crystal & symmetry & functional & remark & result & expt. \\
\hline
NaAlSi$_2$N$_4$ (101) surface & #82 & r²SCAN & may be polar & γ$_{surf}$ 1.9 J m⁻² & - \\
Zr$_2$TcRu & #225 & anisotropic Eliashberg theory in r2SCAN & - & r2SCAN superconducting critical temperature from the anisotropic Eliashberg equations with any spin–orbit coupling (SOC) correction applied 0.0 K & - \\
chalcopyrite AgInTe$_2$ & - & Boltzmann equation in r2SCAN+rVV10 & - & off-diagonal fraction κ$_{OD}$/κ$_L$ at 300 K (BTE, r2SCAN) 6.00 %; ratio of largest to smallest principal lattice thermal conductivity at 300 K from the phonon Boltzmann equation at the r²SCAN level 1.10; r2SCAN BTE phonon thermal conductivity κ$_{ph}$ in the direction of poorest heat conduction at 300 K 1.51 W m-1 K-1; mean ratio of phonon line width to phonon frequency at 300 K (DFT-BTE, r2SCAN) 5.00 %; r2SCAN BTE lattice thermal conductivity at 300 K, averaged over x, y and z 1.57 W m-1 K-1 & thermal conductivity = 1.5 W/(m K) (chalcopyrite) \\
Mg4ZnTe5 & R3m & HSE06 & - & calculated minimum vertical gap between the valence and conduction bands 2.56 eV; calculated SOC-corrected band gap 2.27 eV & - \\
Ag$_2$Ga$_2$TeS$_3$ & #5 & HSE06 & - & calculated E$_{gap}$ 1.9 eV & - \\
BiO$_2$ & #15 & HSE06 & - & calculated minimum vertical gap between the valence and conduction bands 2.40 eV & optical gap = 2.0 eV (at an unstated temperature) \\
Sc$_4$TaRu$_5$ & #123 & r²SCAN & - & magnetization M 0.0 Bohr magnetons per atom & - \\
Th2CN & R-3m & LDA & - & magnetization M 0.0 Bohr magnetons per atom & - \\
Hf$_3$Sn & #63 & r²SCAN & - & heat of formation -0.3 eV/atom & - \\
BiZnO$_3$ & #146 & r2SCAN+rVV10 & - & heat of formation -1.3 eV/atom & - \\
orthorhombic La$_2$Ti$_2$O$_7$ & #36 & r²SCAN & - & bulk modulus 141 GPa & - \\
CdI2-type SiS$_2$ & - & the RPA on two polymorphs (on r2SCAN's orbitals) & - & RPA energy relative to the other polymorph 89 meV atom⁻¹ & - \\